DFT results

Lu2Sn4O7 (P21)
functional: r²SCAN
volume: 17.2 Å³/atom

Al2S3 (Cc)
functional: r²SCAN
volume: 21.8 Å³/atom

Ge3O8Sb (Immm)
functional: r²SCAN
volume: 10.4 Å³/atom

Ca3MgTe4 (Pm-3m)
functional: r²SCAN+rVV10
volume: 30.6 Å³/atom

HfPRu (Pnma)
functional: r²SCAN
volume: 14.9 Å³/atom

Au2RaS4Sn (I222)
functional: r²SCAN
volume: 27.6 Å³/atom

CHf2N (R-3m)
functional: r²SCAN
volume: 12.1 Å³/atom

Cs4B6Bi5Sb6 (R3)
functional: HSE
volume: 36.9 Å³/atom

AgBaLiSiTe4 (I-4)
functional: HSE06+D3
volume: 29.5 Å³/atom

Bi2Mg (R-3m)
functional: r²SCAN+rVV10
volume: 30.5 Å³/atom

Ga2O3 (R-3)
functional: r²SCAN
volume: 9.9 Å³/atom
measured: Ga2O3 (C2/m): volume = 10.44 Å³/atom (273 K, diffraction)

SSe2 (P21/c)
functional: r²SCAN
volume: 29.2 Å³/atom